Computed values

According to PBE+D3(BJ), Mg2Cl3Br in P3m1 has a mean atomic volume of 23.2 Å³ per atom.

According to PBEsol+D3(BJ), indium monotelluride in No. 12 (remark: doubtful: the gap is so narrow that the bands may be crossed or inverted) has a calculated band-gap energy of 0.04 eV. In experiments on InTe (tetragonal TlSe-type, I4/mcm), the band gap is 0.4 eV (77 K, scanning tunnelling spectroscopy).

At the SevenNet-0 (machine-learned potential) level, Al4NiCoRu2 in No. 166 shows a bulk modulus B of 197 GPa.

At the GFN1-xTB (tight binding) level, GeSi2 in No. 74 (P = 6 GPa) (remark: doubtful: the gap is so narrow that the bands may be inverted) shows a harmonic mean of the directional hole effective masses of 0.216 m_0.

According to GGA-PBE, Ga5InN6 in No. 8 (-1% equibiaxial strain in (001)) has a harmonic mean of the directional hole effective masses of 0.370 m_0, an elastic strain energy of 2.439 meV/atom and a ⟨σ_∥⟩ (tension positive) of -3.048 GPa.

According to PET-OMAD-S+D3(BJ) (machine-learned potential), ordered Cd0.2Hg0.4Zn0.4Te in No. 44 (remark: without LO-TO splitting) has a highest optical phonon frequency at Γ of 191 cm^-1.

According to PET-OMAD-S+D3(BJ) (machine-learned potential), In3SrNaP4 in No. 215 has a Hill shear modulus of 12.81 GPa, a Hill Young's modulus E_H of 35.59 GPa, an elastic constant C11 of 76.63 GPa, an elastic constant C12 of 41.76 GPa, an elastic constant C44 of 10.41 GPa and a VRH Poisson's ratio of 0.389.

At the GGA-PBEsol level, iron in No. 225 (remark: doubtful) shows an electronic DOS in a window of about ±0.2 eV centered on the Fermi energy of 1.628 states/eV per atom, a Fermi-surface average of v_F of 3.744 10⁵ m/s, a Hill shear modulus of 191.4 GPa, a Hill Young's modulus E_H of 478.6 GPa, an elastic constant C11 of 472.1 GPa and an elastic constant C12 of 242.9 GPa. Experimentally, Fe (Im-3m) has a shear modulus of 81 GPa (industrial pure iron) and a Young's modulus of 210 GPa (99% Fe).